DFT results

Q: What does DFT (LDA) give for Co2IrSi6 (space group Immm)?
A: The mean density of states in a window of roughly ±0.2 eV centred on EF is 0.330 states/eV per atom.

Task: estimate the LAK result for TiNbRu4Al2 (space group P4/mmm) (-1% biaxial strain in the (001) plane).
Answer: mean density of states in a window of roughly ±0.2 eV centred on EF 0.590 states/eV per atom

Task: estimate the DFT-PBEsol result for Hf2ZrWC4 (space group C2/m) (-1.5% (100) biaxial strain, out-of-plane dimension fixed).
Answer: mean density of states in a window of roughly ±0.2 eV centred on EF 0.284 states/eV per atom, ΔE vs. the undeformed cell 11.93 meV per atom and direction-averaged in-plane stress σip (positive for tension) -10.95 GPa

Task: estimate the revPBE+D3(BJ) result for MgAgAuSn (space group F-43m).
Answer: mean density of states in a window of roughly ±0.2 eV centred on EF 0.294 states/eV per atom

Task: estimate the rev-vdW-DF2 result for CoNbSe4 (space group P-6m2) (-0.5% (0001) biaxial strain).
Answer: mean density of states in a window of roughly ±0.2 eV centred on EF 0.746 states/eV per atom, ΔE vs. the undeformed cell 0.544 meV per atom and direction-averaged in-plane stress σip (positive for tension) -0.908 GPa

Q: What does DFT-PBE give for NbTi3Si2Ge2 (space group Pmmm)?
A: The mean density of states in a window of roughly ±0.2 eV centred on EF is 0.605 states/eV per atom.

Q: What does SCAN give for ScTa (space group P4/mmm)?
A: The mean density of states in a window of roughly ±0.2 eV centred on EF is 1.002 states/eV per atom.

Q: What does DFT-PBE give for Pb2ZrNbO6 (space group Fm-3m) (+0.8% biaxial strain in the (001) plane)?
A: The mean density of states in a window of roughly ±0.2 eV centred on EF is 0.360 states/eV per atom.

In the lab, LaCo5 (P6/mmm) shows an ordered moment of 1.76 μB (for Co, 293 K, time-of-flight neutron powder diffraction).
Task: estimate the DFT (LDA) result for CaCu5-type LaCo5 (space group P6/mmm).
Answer: mean density of states in a window of roughly ±0.2 eV centred on EF 1.731 states/eV per atom, DOS spin polarization near EF -68.39 % and max. atomic spin moment ms 1.399 μ_B

Q: What does DFT (LDA) give for Ru3Si2 (space group P-6m2)?
A: The mean density of states in a window of roughly ±0.2 eV centred on EF is 0.992 states/eV per atom.

Task: estimate the DFT-PBEsol result for SnC7 (space group Cm).
Answer: mean density of states in a window of roughly ±0.2 eV centred on EF 0.216 states/eV per atom

Task: estimate the DFT-PBE result for PbHg4Se5 (space group I4/mmm) (at 3 GPa).
Answer: mean density of states in a window of roughly ±0.2 eV centred on EF 0.407 states/eV per atom

Task: estimate the AM05 result for W2Mo (space group P-3m1) (-0.75% (0001) biaxial strain).
Answer: mean density of states in a window of roughly ±0.2 eV centred on EF 0.486 states/eV per atom and mean Fermi speed 8.095 10⁵ m/s

Task: estimate the DFT-r2SCAN result for CaBiI (space group Fmmm) (at 6 GPa) (remark: doubtful).
Answer: mean density of states in a window of roughly ±0.2 eV centred on EF 0.128 states/eV per atom

Q: What does DFT-r2SCAN give for L12 YPd3?
A: The mean density of states in a window of roughly ±0.2 eV centred on EF is 0.410 states/eV per atom, the mean Fermi speed is 5.167 10⁵ m/s, the Hill shear modulus is 59.36 GPa, the Hill-averaged Young's modulus is 155.9 GPa, the elastic modulus C11 is 197.4 GPa and the elastic modulus C12 is 109.8 GPa.

Q: What does DFT-PBE give for LaPd2 (space group P6/mmm)?
A: The mean density of states in a window of roughly ±0.2 eV centred on EF is 0.603 states/eV per atom and the mean Fermi speed is 4.192 10⁵ m/s.

Q: What does DFT-PBEsol give for ReMoO6 (space group P4/mmm) (keeping the CrMoO6 lattice)?
A: The mean density of states in a window of roughly ±0.2 eV centred on EF is 0.146 states/eV per atom.

Task: estimate the DFT-PBEsol result for Ni6AlBi (space group Pmm2) (remark: doubtful).
Answer: mean density of states in a window of roughly ±0.2 eV centred on EF 0.777 states/eV per atom

Task: estimate the AM05 result for Ca3In (space group Fm-3m).
Answer: mean density of states in a window of roughly ±0.2 eV centred on EF 0.707 states/eV per atom and mean Fermi speed 4.165 10⁵ m/s

Q: What does DFT (LDA) give for WNbSe4 (space group P-6m2)?
A: The mean density of states in a window of roughly ±0.2 eV centred on EF is 0.483 states/eV per atom.

Task: estimate the DFT-PBEsol result for EuPbTi2O6 (space group P4/mmm) (remark: doubtful).
Answer: mean density of states in a window of roughly ±0.2 eV centred on EF 0.643 states/eV per atom and DOS spin polarization near EF 70.21 %

Q: What does LAK give for TiMoC2 (space group R-3m) (uniaxially strained by +2.4% along [0001])?
A: The mean density of states in a window of roughly ±0.2 eV centred on EF is 0.308 states/eV per atom and the mean Fermi speed is 5.412 10⁵ m/s.

Q: What does DFT-PBEsol give for CrZrCN (space group R3m) (-1.5% (0001) biaxial strain) (remark: not the ground state)?
A: The mean density of states in a window of roughly ±0.2 eV centred on EF is 0.634 states/eV per atom, the mean Fermi speed is 2.795 10⁵ m/s, the DOS spin polarization near EF is 51.89 %, the max. atomic spin moment ms is 2.035 μ_B, the ΔE vs. the undeformed cell is 7.840 meV per atom and the direction-averaged in-plane stress σip (positive for tension) is -7.630 GPa.

Q: What does r2SCAN+rVV10 give for Ga2AsSb (space group R3m) (remark: doubtful)?
A: The mean density of states in a window of roughly ±0.2 eV centred on EF is 0.018 states/eV per atom.